Simulation summary

compound; space group; system; functional; result; observed
Ba3CaMoO7; P21/m, No. 11; gap: G0W0, wavelength: 589, thickness: 500; r2SCAN with independent particles and G0W0's gap, where absorption reaches 1 per μm; threshold energy hν for an absorption coefficient of 1 per micron 3.96 eV; -
CsNa2HSe2; I4mm, No. 107; -; DFT (r2SCAN); "ρ 3.42 g cm⁻³; cohesive energy of the solid 2.73 eV atom⁻¹"; -
CaGa2Al; I41/amd, No. 141; -; r2SCAN+rVV10; mean atomic volume 20 Å^3/atom; -
NaSnN; P63mc, No. 186; -; DFT (r2SCAN); m_e* 0.22 m₀; -
NaNiF3 (sodium nickel fluoride); Pm-3m, No. 221; -; r2SCAN+U; "ρ 3.77 g cm⁻³; energy above the convex hull of competing phases 69 meV/atom"; -
LaCd3; Fm-3m, No. 225; -; DFT (r2SCAN); enthalpy of formation -0.4 eV atom⁻¹; -
AgMgInI6; R3; -; hybrid DFT (HSE06); calculated bandgap energy 2.3 eV; -
MgAlSb; I4/mmm; wavelength: 400, thickness: 10; r2SCAN, from the optical spectrum; Drude plasma energy ħω_p 5.93 eV; -
rock-salt MnO; Fm-3m; -; harmonic phonons (r2SCAN+U, with PBEsol+U's Born charges); "softest zone-centre optic mode frequency (r²SCAN+U, negative when imaginary) 240 cm-1; r2SCAN+U maximum zone-center phonon frequency without the nonanalytic correction 286 cm-1; min ω_ph(q) over cell-doubling q (r2SCAN+U, < 0 if imaginary) 135 cm-1; lowest phonon frequency ω_min in r2SCAN+U (negative if imaginary, otherwise set to 0) 0 cm-1; maximum phonon frequency (r2SCAN+U) 532 cm-1; r²SCAN+U mean phonon frequency ⟨ω⟩ 267 cm-1"; highest zone-centre phonon = 262.1 cm⁻¹ (rock salt, paramagnetic, 300 K, inelastic neutron scattering)
Sc3Ti4Ta3O20; Cmmm, No. 65; -; r2SCAN, of the electrons alone, at long wavelengths; "index of refraction 2.374; linear birefringence 0.184"; -
Sc3PtBe3Si2; P-62m, No. 189; -; DFT (r2SCAN); "ρ 5.11 g cm⁻³; energy above the convex hull of competing phases 32 meV/atom; cohesive energy of the solid 5.01 eV atom⁻¹; DOS at E_F 0.36 per eV per atom"; -
TlPdPS4; P42/mcm, No. 132; -; hybrid DFT (HSE06); calculated bandgap energy 2.4 eV; -